Volume: theory against experiment

Li3PrBi2 (P-3m1)
- calculated, DFT (PBEsol): 22.97 Å³/atom
- calculated, MACE-MPA-0 (machine-learned potential): 23.98 Å³/atom
- calculated, DFT (PBE): 24.1 Å³/atom
- calculated, DFT (r2SCAN): 24.02 Å³/atom
- expt.: 23.38 Å³/atom (200 K, diffraction)

tinaksite (K2NaCa2TiSi7O19(OH))
- calculated, DFT (r2SCAN): 12.98 Å³/atom
- expt.: 12.91 Å³/atom (diffraction)

OsO2F3 (Pc)
- calculated, r2SCAN+rVV10: 12.82 Å³/atom
- expt.: 13.50 Å³/atom (133 K, diffraction)

AlB2-type LuB2 (P6/mmm)
- calculated, DFT (LDA): 10.59 Å³/atom
- calculated, PET-OMat-S (machine-learned potential): 11.27 Å³/atom
- calculated, DFT (PBE): 11.17 Å³/atom
- calculated, PBE0: 11.2 Å³/atom
- calculated, PBE+D3: 10.87 Å³/atom
- calculated, HSE06+D3: 10.84 Å³/atom
- calculated, hybrid DFT (HSE06): 11.2 Å³/atom
- calculated, PET-MAD (a learned potential that was trained on r2SCAN), at its own relaxed structure and not DFT's: 11.03 Å³/atom
- expt.: 11.26 Å³/atom (diffraction)

Pu3Co (Cmcm)
- calculated, DFT (r2SCAN): 23.51 Å³/atom
- expt.: 21.98 Å³/atom (diffraction)

4H-SrMnO3
- calculated, r2SCAN+rVV10: 11.45 Å³/atom
- calculated, r2SCANh: 11.52 Å³/atom
- calculated, DFT (r2SCAN): 11.59 Å³/atom
- calculated, r2SCAN+U+rVV10: 11.53 Å³/atom
- calculated, PBE0: 11.56 Å³/atom
- calculated, DFT (PBE): 11.85 Å³/atom
- calculated, hybrid DFT (HSE06): 11.57 Å³/atom
- calculated, r2SCAN+U: 11.67 Å³/atom
- expt.: 11.64 Å³/atom (diffraction)

ThWO4(TeO3) (P21/c)
- calculated, DFT (r2SCAN): 13.59 Å³/atom
- expt.: 13.47 Å³/atom (293 K, diffraction)

HgGa2S4 (I-4)
- calculated, HSE06+D3: 21.79 Å³/atom
- calculated, HSEsol: 22.15 Å³/atom
- expt.: 22.21 Å³/atom (diffraction)

Sr3ZnCoO6 (R-3c)
- calculated, r2SCAN+U: 12.88 Å³/atom
- calculated, DFT (r2SCAN): 12.85 Å³/atom
- expt.: 13.04 Å³/atom (295 K, diffraction)

Ca5Ni15B4 (P63/mmc)
- calculated, DFT (r2SCAN): 12.69 Å³/atom
- expt.: 13.19 Å³/atom (diffraction)

CH9Cl2N5 (P21/c)
- calculated, r2SCAN+rVV10: 9.69 Å³/atom
- expt.: 9.72 Å³/atom (293 K, diffraction)

HfSe2Cl12 (Fdd2)
- calculated, r2SCAN+rVV10: 26.23 Å³/atom
- expt.: 27.13 Å³/atom (diffraction)